DFT results

At the rev-vdW-DF2 level, Li2SnBr6 [P-31m, trigonal] shows a Hill shear modulus of 7.98 GPa, a VRH-averaged elastic modulus E of 20.29 GPa, an elastic stiffness c11 of 39.83 GPa, an elastic stiffness c12 of 11.17 GPa and an elastic stiffness c13 of 4.30 GPa.
At the SevenNet-l3i5+D3(BJ) (machine-learned potential) level, Cs2TiI3Cl3 [Fmm2] shows a Hill shear modulus of 4.60 GPa, a VRH-averaged elastic modulus E of 12.23 GPa, a Poisson's ratio ν_H in the Hill approximation of 0.329, a longitudinal wave speed c_L in a polycrystal of 2.102 km s⁻¹, a v_t (polycrystal) of 1.061 km s⁻¹ and a θ_D from the mean sound velocity of 107.1 K.
According to SevenNet-0 (machine-learned potential), ZrTiPt2Pd4 [P4/mmm] has a Hill shear modulus of 54.21 GPa, a VRH-averaged elastic modulus E of 148.7 GPa, an elastic stiffness c11 of 292.3 GPa, an elastic stiffness c12 of 143.6 GPa, an elastic stiffness c13 of 155.6 GPa and an elastic stiffness c33 of 243.9 GPa.
At the PBEsol level, anatase-type stannic oxide shows a Hill shear modulus of 49.67 GPa, a VRH-averaged elastic modulus E of 134.4 GPa, a structural energy difference relative to the Pbca form of 17.20 meV atom⁻¹, a Poisson's ratio ν_H in the Hill approximation of 0.353 and a longitudinal wave speed c_L in a polycrystal of 6.008 km s⁻¹. Measurements on SnO2 (P42/mnm) find a Young's modulus of 263 GPa (298 K), a Poisson's ratio of 0.29 (298 K) and a longitudinal speed of sound of 7.05 km/s. Measurements on SnO2 (cassiterite (rutile structure), P42/mnm) find a shear modulus of 101.8 GPa (298 K, isotropic average).
At the PET-OMAD-S (machine-learned potential) level, Ga2AlAs2Bi [P3m1] (on the lattice of Ga2AlAs2Sb) shows a Hill shear modulus of 26.02 GPa, a VRH-averaged elastic modulus E of 68.53 GPa, an elastic stiffness c11 of 94.41 GPa, an elastic stiffness c12 of 46.96 GPa, an elastic stiffness c13 of 39.39 GPa and an elastic stiffness c33 of 122.7 GPa.
At the PBEsol level, SrV2MoO8 [C2/m, monoclinic] (remark: doubtful: it relaxed to a cell whose proportions differ from the given one's by over 8%) shows a Hill shear modulus of 26.13 GPa, a VRH-averaged elastic modulus E of 70.03 GPa, an elastic stiffness c11 of 126.8 GPa, an elastic stiffness c12 of 75.92 GPa, an elastic stiffness c13 of 39.75 GPa and an elastic stiffness c33 of 105.5 GPa.
According to LDA, InTlCl6 [R-3, rhombohedral] has a Hill shear modulus of 17.25 GPa, a VRH-averaged elastic modulus E of 45.88 GPa, an elastic stiffness c11 of 67.79 GPa, an elastic stiffness c12 of 35.40 GPa and an elastic stiffness c13 of 34.81 GPa.
At the r2SCAN level, Sc2PtGa [P4/mmm, tetragonal] (remark: doubtful: differences from other cells or methods may come from unequal k-meshes, smearings or other settings) shows a Hill shear modulus of 46.47 GPa, a VRH-averaged elastic modulus E of 122.2 GPa, an elastic stiffness c11 of 153.3 GPa, an elastic stiffness c12 of 107.9 GPa, an elastic stiffness c13 of 82.42 GPa and an elastic stiffness c33 of 144.0 GPa.
According to PET-OMat-S (machine-learned potential), Ba2Pt6Si [C2/m, monoclinic] has a Hill shear modulus of 35.51 GPa, a VRH-averaged elastic modulus E of 95.92 GPa, a Poisson's ratio ν_H in the Hill approximation of 0.350, a longitudinal wave speed c_L in a polycrystal of 3.398 km s⁻¹, a v_t (polycrystal) of 1.630 km s⁻¹ and a θ_D from the mean sound velocity of 199.9 K.
At the r2SCAN+D3(BJ) level, CBrN [R3m, rhombohedral] (on the lattice of CIN) shows a Hill shear modulus of 2.66 GPa, a VRH-averaged elastic modulus E of 6.04 GPa, an elastic stiffness c11 of 3.26 GPa, an elastic stiffness c12 of 0.33 GPa and an elastic stiffness c13 of -1.12 GPa.
At the EAM (force field) level, TiAl8 [I4/mmm, tetragonal] shows a Hill shear modulus of 22.53 GPa, a VRH-averaged elastic modulus E of 60.46 GPa, an elastic stiffness c11 of 95.81 GPa, an elastic stiffness c12 of 43.97 GPa, an elastic stiffness c13 of 51.50 GPa and an elastic stiffness c33 of 88.19 GPa.
At the PBEsol level, Cu2CdSiSe3Te [Cm, monoclinic] (at 0.5 GPa) shows a Hill shear modulus of 24.18 GPa, a VRH-averaged elastic modulus E of 64.81 GPa, a Poisson's ratio ν_H in the Hill approximation of 0.340, a longitudinal wave speed c_L in a polycrystal of 4.191 km s⁻¹ and a v_t (polycrystal) of 2.064 km s⁻¹.
According to Stillinger-Weber (force field), Zn3STe2 [Imm2, orthorhombic] has a Hill shear modulus of 31.93 GPa, a VRH-averaged elastic modulus E of 85.00 GPa, a Poisson's ratio ν_H in the Hill approximation of 0.331, a longitudinal wave speed c_L in a polycrystal of 4.902 km s⁻¹, a v_t (polycrystal) of 2.464 km s⁻¹ and a θ_D from the mean sound velocity of 279.7 K.
At the PET-OMAD-S (machine-learned potential) level, Sn3WN6 [Cmc21, orthorhombic] shows a Hill shear modulus of 66.59 GPa, a VRH-averaged elastic modulus E of 171.2 GPa, a Poisson's ratio ν_H in the Hill approximation of 0.286, a longitudinal wave speed c_L in a polycrystal of 5.224 km s⁻¹, a v_t (polycrystal) of 2.861 km s⁻¹ and a θ_D from the mean sound velocity of 406.7 K.
According to SevenNet-0 (machine-learned potential), cubic rubidium nickel trifluoride [Pm-3m, cubic] has a Hill shear modulus of 32.44 GPa, a VRH-averaged elastic modulus E of 84.48 GPa, a maximum phonon frequency at Γ (simulation cell) of 432.2 cm-1, a Poisson's ratio ν_H in the Hill approximation of 0.302, a longitudinal wave speed c_L in a polycrystal of 4.926 km s⁻¹ and a v_t (polycrystal) of 2.623 km s⁻¹.
At the EAM (force field) level, TiAu8 [I4/mmm, tetragonal] shows a Hill shear modulus of 26.23 GPa, a VRH-averaged elastic modulus E of 74.53 GPa, an elastic stiffness c11 of 202.3 GPa, an elastic stiffness c12 of 119.5 GPa, an elastic stiffness c13 of 147.2 GPa and an elastic stiffness c33 of 173.5 GPa.
At the PBEsol level, Cd3Mg2STe4 [Cm] shows a Hill shear modulus of 13.57 GPa, a VRH-averaged elastic modulus E of 36.74 GPa, a Poisson's ratio ν_H in the Hill approximation of 0.354, a longitudinal wave speed c_L in a polycrystal of 3.504 km s⁻¹ and a v_t (polycrystal) of 1.667 km s⁻¹.
According to PET-OMat-S (machine-learned potential), InGa6Sb7 [R3m, rhombohedral] has a Hill shear modulus of 25.90 GPa, a VRH-averaged elastic modulus E of 64.46 GPa, an elastic stiffness c11 of 79.85 GPa, an elastic stiffness c12 of 24.90 GPa, an elastic stiffness c13 of 20.26 GPa and an elastic stiffness c33 of 87.97 GPa.
According to PET-OMat-S (machine-learned potential), BaSrMgLaTe4 [P2/m, monoclinic] has a Hill shear modulus of 18.63 GPa, a VRH-averaged elastic modulus E of 47.89 GPa, a Poisson's ratio ν_H in the Hill approximation of 0.285, a longitudinal wave speed c_L in a polycrystal of 3.428 km s⁻¹, a v_t (polycrystal) of 1.879 km s⁻¹ and a θ_D from the mean sound velocity of 190.0 K.
At the PET-MAD-S 1.6+D3(BJ) (machine-learned potential) level, In3PAsSb [Pm, monoclinic] shows a Hill shear modulus of 24.61 GPa, a VRH-averaged elastic modulus E of 64.30 GPa, a Poisson's ratio ν_H in the Hill approximation of 0.307, an empirical-model Hv of 3.716 GPa, a longitudinal wave speed c_L in a polycrystal of 4.020 km s⁻¹ and a v_t (polycrystal) of 2.123 km s⁻¹.
According to BEEF-vdW, Nb3MoRu2 [P4/mmm] has a Hill shear modulus of 74.66 GPa, a VRH-averaged elastic modulus E of 201.5 GPa, an elastic stiffness c11 of 311.9 GPa, an elastic stiffness c12 of 193.9 GPa, an elastic stiffness c13 of 161.0 GPa and an elastic stiffness c33 of 350.0 GPa.
At the PET-MAD-S 1.6+D3(BJ) (machine-learned potential) level, C6H5ClN2 [P-1, triclinic] shows a Hill shear modulus of 7.47 GPa, a VRH-averaged elastic modulus E of 19.36 GPa and a Poisson's ratio ν_H in the Hill approximation of 0.295.
According to SevenNet-l3i5 (machine-learned potential), ordered CdS0.5Se0.5 [P3m1, trigonal] has a Hill shear modulus of 14.85 GPa, a VRH-averaged elastic modulus E of 40.52 GPa, an elastic stiffness c11 of 70.05 GPa, an elastic stiffness c12 of 41.96 GPa, an elastic stiffness c13 of 35.55 GPa and an elastic stiffness c33 of 80.47 GPa.
According to MACE-MPA-0 (machine-learned potential), titanium oxydifluoride (TiOF2) [Cmmm, orthorhombic] (on the lattice of NbOF2) has a Hill shear modulus of 47.86 GPa, a VRH-averaged elastic modulus E of 112.5 GPa, a Poisson's ratio ν_H in the Hill approximation of 0.175, a longitudinal wave speed c_L in a polycrystal of 7.044 km s⁻¹, a v_t (polycrystal) of 4.422 km s⁻¹ and a θ_D from the mean sound velocity of 560.8 K.